First-principles data

HfZrPtS6 in P3m1 (+2.25% biaxial strain in the (0001) plane) was studied in PET-OMAD-S+D3(BJ) (machine-learned potential), where its lowest zone-center optical phonon frequency (negative if imaginary) equals 34.26 cm-1.

Within DFT-r2SCAN, B19 PtV in Pmma (+1.5% strain applied along the [001] axis) is found to have a lattice parameter a of 4.353 Å, a cell length b of 2.676 Å, a lattice constant c of 4.849 Å, a theoretical density of 14.47 g cm⁻³, a mean distance to the closest neighbouring atom of 2.658 Å and a shortest Pt–neighbor distance in the first coordination shell of 2.658 Å. Experimentally, PtV (Pmma) has a = 4.413, b = 2.693, c = 4.767 Å (X-ray powder diffraction, on the paper's own axes).

Within DFT-r2SCAN, Cu2GePd3 in Cmmm (-3% strain applied along the [010] axis) is found to have a longest Ge bond length in the first coordination shell of 2.836 Å and an average Poisson strain of 1.261 %.

Within DFT-PBEsol, ordered Ge0.75Si0.25O2 in Pmmm is found to have a bulk modulus K of 246 GPa.

RbK2ReO4 in I-4 was studied in DFT-r2SCAN, where its atomic volume equals 19 Å³ per atom.

Within DFT-r2SCAN, Fe4HfSi3 in P4/mmm is found to have a lattice parameter a of 3.990 Å, a lattice constant c of 5.715 Å, a theoretical density of 8.873 g cm⁻³, a mean distance to the closest neighbouring atom of 2.424 Å, a shortest Fe–neighbor distance in the first coordination shell of 2.392 Å and a longest Fe bond length in the first coordination shell of 3.077 Å.

AgCl4Cu3 in I-42m was studied in DFT-r2SCAN, where its E_form equals -0.6 eV atom⁻¹.

Within DFT-PBEsol, Al3P2Sb in P3m1 (remark: without LO-TO splitting) is found to have a maximum zone-center phonon frequency (no LO-TO splitting) of 432 cm-1.

Br3OW in C2/m (+1% strain applied along the [100] axis) was studied in r2SCAN+rVV10, where its lowest zone-center optical phonon frequency (negative if imaginary) equals 33.24 cm-1.

Within rVV10, VPtS3Te in P3m1 (remark: without LO-TO splitting) is found to have a maximum zone-center phonon frequency (no LO-TO splitting) of 321 cm-1.

Within DFT-HSE06, Mo7Nb in P4/mmm is found to have a lowest zone-center optical phonon frequency (negative if imaginary) of 154.2 cm-1.

Sc5SbP4 in Immm (on the lattice of Y5SbP4) was studied in DFT-HSE06, where its computed energy gap equals 0.0 eV.

Within DFT (LDA), Ba3SSe2 in P-3m1 is found to have a lowest zone-center optical phonon frequency (negative if imaginary) of 65.38 cm-1.

Within DFT-r2SCAN, CaO2V in R-3m (remark: not the ground state) is found to have a magnetic moment per atom of 0.8 Bohr magnetons per atom.

HfW in P2_1/m was studied in DFT-r2SCAN, where its average DOS within approximately ±0.2 eV of the Fermi level equals 0.936 states/eV per atom, its average band velocity magnitude at E_F equals 3.818 10⁵ m/s, its directionally averaged bare plasma frequency equals 5.268 eV and its ρ_0λ averaged over transport directions equals 8.674 10⁻¹⁶ Ω m².

CdGeN2 in I-42d (-0.8% (001) biaxial strain) was studied in DD-r2SCANH, where its computed minimum direct band gap equals 2.189 eV.